Computed values

At the r2SCAN level, a Cu2GeTe3(100) slab in Imm2 (4.3 Å thick layer) (remark: doubtful: it includes the strain energy of another functional's geometry) shows a surface energy of 0.31 J/m².

According to r2SCAN+D3(BJ)-ATM, neutral H in an interstitial position (H_i) in HfPd12Th3 in P-3m1 (32-atom host supercell) has a DOS near EF (about ±0.4 eV) of 0.229 states/eV per atom.

At the PBE level, O3Sc4Se3 in R32 shows a formation energy from the elements of -2.30 eV per atom.

At the HSE06@PBE level, ordered Ba0.75Sr0.25MoO4 in P1 shows a calculated largest gap near EF of 5.794 eV and a calculated E_gap (HOMO-LUMO) of 5.794 eV.

According to LDA, a substitutional Bi impurity at the Te site (BiTe) (site 2 of 3) in ordered MoSe0.5Te1.5 in P3m1 (x_Bi = 8.33%) has a calculated largest gap near EF of 0.376 eV and a calculated E_gap (HOMO-LUMO) of 0.000 eV.

At the r2SCAN level, a substitutional C impurity at the N site (CN) (site 1 of 2) in beta-N4Si3 (1 in every 16 substituted) shows a total spin magnetic moment of the cell of 1 Bohr magnetons and a maximum spin magnetic moment on a single atom of 0.391 Bohr magnetons.

According to PBE, a neutral O-site vacancy (VO) (next to 6 Mg) in CdMgO3Zn in P-3m1 (48-atom host supercell) (remark: doubtful: the moment doesn't fit the electron count, so bands are partly filled on this k-mesh) has a total spin magnetic moment of the cell of 0.977 Bohr magnetons and a maximum spin magnetic moment on a single atom of 0.026 Bohr magnetons.

At the PBE level, the (110) surface of rock-salt ZrN in Fm-3m (16.3 Å film) shows a mean nearest-neighbor separation of 2.247 angstrom, a film thickness measured between the outermost atomic centers of 14.45 angstrom and a shortest interatomic distance of 2.179 angstrom.

At the r2SCAN+D3(BJ) level, a 2D form of ordered SnSTe0.75Se0.25 in P3m1 (1L) (remark: doubtful: it includes the strain energy of another functional's geometry) shows a formation energy from the elements of -0.25 eV per atom.

At the HSE06@PBE level, ordered GaTe0.5Se0.5 in P3m1 shows a calculated Eg of 0.94 eV. Measurements on GaTe0.5Se0.5 (alloy, monoclinic, C2/m) find a band gap of 1.8 eV (nanostructure, photoluminescence).

According to PET-OMAD-S (machine-learned potential), a TlSe-type InS2Tl(100) slab (7.7 Å thick layer) has a surface energy of 0.18 J/m².

At the HSE06 level, a Ge(001) slab (slab thickness 4.3 Å, H-passivated) shows an EA of 3.05 eV.